First-principles data

Within r2SCAN+rVV10, Ti3ZrO [No. 221] is found to have an atomic volume of 15.2 Å³ per atom.
Within TASK, Cd2Zn4S5Te [No. 143] is found to have a calculated smallest valence-to-conduction band gap at the same k-point of 3.079 eV.
Within PET-OMat-S (machine-learned potential), Y3FeInS7 [No. 173] is found to have a lowest zone-center optical phonon frequency (negative if imaginary) of 57.61 cm⁻¹.
Within SCAN, lead metasilicate [No. 59] is found to have a calculated band-gap energy of 3.65 eV.
Sn5Ge3O8 [No. 99] (under biaxial strain of +1.5% in the (001) plane, other dimensions fixed) was studied in r2SCAN+rVV10, where its calculated band-gap energy equals 0.56 eV.
Experiment gives UCu2Ge2 (I4/mmm) an ordered moment of 1.6 μB (ThCr2Si2 type, for U). UCu2Ge2 [No. 139] was studied in PBEsol, where its electronic DOS in a window of about ±0.2 eV centered on the Fermi energy equals 1.428 states/eV per atom, its spin polarization ratio near the Fermi energy equals 79.36 % and its highest spin moment of any atom equals 2.116 Bohr magnetons.
Within r2SCAN, Ni4Sn [R-3m] is found to have a bulk modulus B_0 of 150 GPa.
Cd2ZnSSe2 [Cmc21] was studied in AM05 (remark: doubtful: it includes the strain energy of another functional's geometry), where its enthalpy of formation equals -0.60 eV atom⁻¹.
carbon dioxide [No. 166] was studied in DD-PBE0, where its calculated smallest valence-to-conduction band gap at the same k-point equals 12.79 eV.
tetragonal Nb5Ge3 (external pressure of 5 GPa) was studied in HSE06, where its electronic DOS in a window of about ±0.4 eV centered on the Fermi energy equals 0.337 states/eV per atom.
Sc8Au6CdIn [No. 12] was studied in BLYP, where its electronic DOS in a window of about ±0.4 eV centered on the Fermi energy equals 0.915 states/eV per atom.
In the lab, CaMoO4 (I41/a) shows a shear modulus of 40 GPa (tetragonal, single crystal, 298 K, Hill average of single-crystal constants, adiabatic, ultrasonic pulse), a Young's modulus of 103 GPa, a Poisson's ratio of 0.286 (tetragonal, single crystal, 298 K, Hill average of single-crystal constants, adiabatic, ultrasonic pulse), a longitudinal speed of sound of 5.601 km/s (tetragonal, single crystal, 298 K, Hill average of single-crystal constants, adiabatic, ultrasonic pulse) and a transverse speed of sound of 3.066 km/s (tetragonal, single crystal, 298 K, Hill average of single-crystal constants, adiabatic, ultrasonic pulse). Within rVV10, scheelite-type CaMoO4 [I41/a] is found to have a Hill shear modulus of 39.50 GPa, an aggregate Young's modulus Y (VRH) of 102.5 GPa, a ν_H of 0.297, a v_L (polycrystal) of 5.719 km/s and a polycrystalline transverse sound velocity of 3.071 km/s.
CdIn2SiO6 [R3] (R3 order with 65% unlike pairs) was studied in SevenNet-0 (machine-learned potential), where its atomic volume equals 11.5 Å³ per atom.
Experimentally, BaYAgSe3 (Cmcm) has a = 4.239, b = 14.03, c = 10.636 Å (diffraction, on the paper's own axes). Within r2SCAN, BaYAgSe3 [No. 63] (biaxially strained by +1% in the (001) plane) is found to have a lattice parameter a of 4.316 angstrom, a length of lattice vector b of 14.36 angstrom, a lattice constant c of 10.69 angstrom, a D_calc of 5.725 g/cm^3, a mean nearest-neighbor separation of 2.779 angstrom and a shortest Ag–neighbor distance in the first coordination shell of 2.616 angstrom.
Within PET-OMat-S (machine-learned potential), CsRb2Ag3BiSb [No. 160] is found to have a C44 of 8.63 GPa, a ν_H of 0.302, a v_L (polycrystal) of 2.122 km/s, a polycrystalline transverse sound velocity of 1.129 km/s and a θ_D from the mean sound velocity of 112.7 K.
Mg7S2Se2Te3 [No. 160] was studied in PET-OMAD-S (machine-learned potential), where its atomic volume equals 27.9 Å³ per atom.
Within HSE06, Sr10N4SeS3 [No. 1] is found to have an enthalpy of formation of -1.23 eV atom⁻¹.
InGaMgS4 [No. 160] was studied in PBEsol, where its lowest zone-center optical phonon frequency (negative if imaginary) equals 51.71 cm⁻¹.
TiCo2CuAlGa [Pmm2] (Pmm2 order with 0% unlike pairs) was studied in revTPSS, where its electronic DOS in a window of about ±0.4 eV centered on the Fermi energy equals 0.587 states/eV per atom.
Cr6Al2GaB6 [No. 12] was studied in PET-MAD-S 1.6 (machine-learned potential), where its atomic volume equals 9.3 Å³ per atom.
Within vdW-DF3-opt1, BaLaN [No. 129] is found to have an atomic volume of 30.2 Å³ per atom.
Within SevenNet-0 (machine-learned potential), Zr6CN5 [No. 12] is found to have an atomic volume of 12.4 Å³ per atom.
Within r2SCAN, Zr4CuZnGa2 [No. 166] is found to have an electronic DOS in a window of about ±0.2 eV centered on the Fermi energy of 0.676 states/eV per atom.
Within HSE06, UMn4Al8 [No. 139] is found to have a net magnetization of 1.00 μ_B/atom.
Within PBEsol, SrCd2Hg6 [No. 71] is found to have a D_calc of 11.34 g/cm^3, a mean nearest-neighbor separation of 2.917 angstrom and an average Cd-site bond length (10 nearest neighbors) of 3.156 angstrom.
LaRhSi2 [Cmcm] (+1% uniaxial strain along [010]) was studied in PBEsol, where its electronic DOS in a window of about ±0.2 eV centered on the Fermi energy equals 0.546 states/eV per atom, its strain-induced change in total energy equals 0.898 meV atom⁻¹ and its uniaxial stress (tension positive) equals 1.464 GPa.
C4H4N8 [P21/c] (at 1.5 GPa) was studied in HSE06+D3, where its calculated band-gap energy equals 3.45 eV.
Within PBEsol, LaAuGa6 [P4/mmm] (-1.5% biaxial strain in the (001) plane) is found to have an electronic DOS in a window of about ±0.2 eV centered on the Fermi energy of 0.278 states/eV per atom, a strain-induced change in total energy of 3.586 meV atom⁻¹ and an average of the two in-plane principal stresses (tension taken as positive) of -1.873 GPa.
In the lab, C14H14N4O6 (P-1) at ambient pressure shows a volume of 9.58 Å³/atom (150 K, diffraction). Within PET-OMat-S+D3(BJ) (machine-learned potential), C14H14N4O6 [P-1] (at 4.5 GPa) is found to have an atomic volume of 7.6 Å³ per atom.
LiRhSe2 [P-3m1] (at 16 GPa) was studied in HSE06, where its lattice parameter a equals 3.629 angstrom, its lattice constant c equals 5.226 angstrom, its D_calc equals 7.462 g/cm^3, its mean nearest-neighbor separation equals 2.456 angstrom, its shortest Se–neighbor distance in the first coordination shell equals 2.442 angstrom and its first-shell Se bond distance (max.) equals 2.497 angstrom.
Within PET-MAD-S 1.6 (machine-learned potential), In3GaSb4 [I-42m] (+2% uniaxial strain along [110]) is found to have an atomic volume of 33.7 Å³ per atom.
CoMo2Si2 [No. 12] was studied in PET-OMat-S (machine-learned potential), where its enthalpy of formation equals -0.35 eV atom⁻¹.